Measurements on Ta2O5 (phase not stated) at ambient pressure find a density of 7.93 g/cm³ (298 K). Calculations on Ta2O5 (I4/mmm) (at 5 GPa) with PBEsol yield a lattice constant a of 5.206 Å, a lattice constant c of 9.329 Å, a density of 5.805 g/cm³, a mean distance to the nearest neighbour of 1.881 Å, a shortest distance from O to its first shell of neighbours of 1.854 Å and a longest distance from O to its first shell of neighbours of 1.902 Å.

With HSE06@PBE, we obtain for TaNbO5 (Pm, no. 6) (under an applied pressure of 4 GPa) a calculated smallest direct gap of 4.853 eV.

Calculations on InBP2 (R3m, no. 160) (under an applied pressure of 4.5 GPa) with AM05 yield a volume of 17.2 Å³/atom.

Calculations on WMoSe2Te2 (P-6m2) (-2.4% biaxial strain in the (0001) plane) with LDA yield a volume of 20.7 Å³/atom.

With PET-MAD-S 1.6 (machine-learned potential), we obtain for InAlSb2 (P-4m2, no. 115) (+1% axial strain along [100] at fixed cross-section) (remark: without LO-TO splitting) a top optical phonon of 305 cm-1.

With r²SCAN, we obtain for Na4RuPtSb4 (C2/m, no. 12) (+0.75% uniaxial strain parallel to [010]) a volume of 25.3 Å³/atom.

Calculations on MgScGaO4 (Imma) with MACE-MPA-0 (machine-learned potential) yield a bulk modulus of 155 GPa.

Calculations on IrNbS (Pmn21, no. 31) with GW (G0W0 from PBEsol) yield a calculated band gap of 0.73 eV.

With PBE, we obtain for Zn2SSe (P-4m2, no. 115) (+2% biaxial strain parallel to (001)) (remark: without LO-TO splitting) a top optical phonon of 261 cm-1.

With r²SCAN, we obtain for Mg2Zn3O5 (Cm, no. 8) ((001) in-plane biaxial strain of +2.4%, no out-of-plane cell relaxation) a mean distance to the nearest neighbour of 1.997 Å, a shortest distance from O to its first shell of neighbours of 1.988 Å and a longest distance from O to its first shell of neighbours of 2.018 Å.

With SevenNet-l3i5 (machine-learned potential), we obtain for BaPbZrSnO6 (Pmm2, no. 25) a volume of 14.9 Å³/atom.

Calculations on lanarkite-type Pb2MoO5 with r²SCAN yield a shortest distance from O to its first shell of neighbours of 1.767 Å and a longest distance from O to its first shell of neighbours of 2.315 Å.

Calculations on In3BN4 (P3m1, no. 156) with PBE yield a lowest optical phonon at the zone centre (negative if imaginary) of -305.8 cm⁻¹.

With PET-OMAD-S (machine-learned potential), we obtain for RuAl2B6 (R-3m, no. 166) (R-3m-type order, 42% pairs of dissimilar atoms) an energy relative to the R-3m order with 67% unlike pairs of 26.02 meV/atom.

Experiment gives GaAlO3 (alloy, R-3c) a band gap of 6.45 eV (film, XPS energy-loss onset). Calculations on GaAlO3 (Cm, no. 8) (+4.5% axial strain along [100] at fixed cross-section) with PBE0@PBE yield a calculated smallest direct gap of 5.191 eV.

Calculations on SnSiO4 (Cmmm, no. 65) with LDA yield a volume of 9.7 Å³/atom.

Experiment gives unstrained Cs2LiYCl6 (Fm-3m) a volume of 28.82 Å³/atom (diffraction). With optB88-vdW, we obtain for elpasolite Cs2LiYCl6 (Fm-3m) (+1% uniaxial strain along [110]) a volume of 28.7 Å³/atom.

With PBE, we obtain for AlPb2NbO6 (Pmm2, no. 25) a hole mass (harmonic mean over directions) of 0.514 m_e.

Calculations on TiBr4 (C2/c, no. 15) (+1.2% biaxial strain parallel to (001)) with PBE (remark: doubtful) yield a hole mass (harmonic mean over directions) of 1.003 m_e.

With WC, we obtain for BaPbO2S (P4/mmm, no. 123) (under an applied pressure of 10 GPa) a density of states at the Fermi level of 0.251 states/eV per atom.

Calculations on WSe3 (P6/mmm) with GFN1-xTB (tight binding) yield a density of states within about 0.4 eV of the Fermi level of 0.520 states/eV per atom.

Calculations on AgHF2 (R-3m) (at 12 GPa) with PET-MAD-S 1.6 (machine-learned potential) yield a volume of 10.0 Å³/atom.

With optB88-vdW, we obtain for W7Re (C2/m, no. 12) a volume of 15.9 Å³/atom.

Calculations on ScFe4AlN2 (P-6m2, no. 187) with MACE-MPA-0 (machine-learned potential) (remark: not the ground state) yield a lowest optical phonon at the zone centre (negative if imaginary) of 36.09 cm⁻¹.